First-principles data

* CsCdSb (P63/mmc): PBEsol+D3(BJ) (remark: doubtful: the gap is so narrow that the bands may be inverted) harmonic average of the effective mass of holes over crystal directions 0.050 mₑ
* Pd2Au7 (P-31m): rSCAN calculated band gap 0.0 eV
* CuAlSnSe4 (I-4), -2% biaxial strain parallel to (001): r2SCAN total energy per atom referenced to zero strain 3.567 meV per atom, half-trace of the in-plane stress tensor (compression negative) -1.184 GPa
* zirconium orthogermanate (ZrGeO4) (Cmmm): MACE-MPA-0 (machine-learned potential) incompressibility 196 GPa [experimental value: ZrGeO4 (I41/a): bulk modulus 238 GPa (high-pressure angle-dispersive powder X-ray diffraction)]
* YV2Ge2 (I4/mmm): PBEsol (remark: doubtful) c-axis unscreened plasma energy 2.370 eV
* MgZn3Se2Te2 (P3m1), -3.6% (0001) biaxial strain, out-of-plane dimension fixed: vdW-DF2 lowest zone-centre optic mode frequency (negative when imaginary) 27.77 cm⁻¹
* Zr2NbVN4 (Pmm2): HSE06 calculated band gap 0.0 eV
* lanthanum(II) bromide (LaBr2) (R3m): vdW-DF3-opt1 mean atomic volume 32 Å³/atom [experimental value: LaBr2 (P63/mmc): volume 33.71 Å³/atom (diffraction)]
* hafnium oxysulfide (HfOS) (P4/nmm): r2SCAN lowest zone-centre optic mode frequency (negative when imaginary) 123.5 cm⁻¹, Tr(κL)/3 at room temperature 14.29 W/(m K), κph(300 K) perpendicular to the c axis 16.99 W/(m K), phonon thermal conductivity along the c-axis at room temperature 8.888 W/(m K), average κL at room temperature (isotopically pure) 14.40 W/(m K)
* trizinc dinitride (Zn3N2) (C2/m): PET-MAD-S 1.6 (machine-learned potential) ΔEf 0.0 eV/atom [experimental value: Zn3N2 (cubic D5_3 type, Ia-3): formation enthalpy -0.046 eV/atom (298 K)]
* VTe4 (C2/c): r2SCAN electronic density of states near the Fermi level (within about 0.4 eV) 0.238 states/eV per atom, spin polarization near EF -18.93 %, largest atomic spin magnetic moment 1.697 μB
* ZrTiN2 (Pmmn): PET-OMAD-S (machine-learned potential) modulus of rigidity (Hill average) 136.4 GPa, Hill-averaged Young's modulus 345.7 GPa, Hill-averaged Poisson ratio 0.267, longitudinal sound velocity vl (polycrystalline) 8.093 km s⁻¹, polycrystalline transverse sound velocity 4.562 km s⁻¹, elastic Debye temperature θD 688.2 K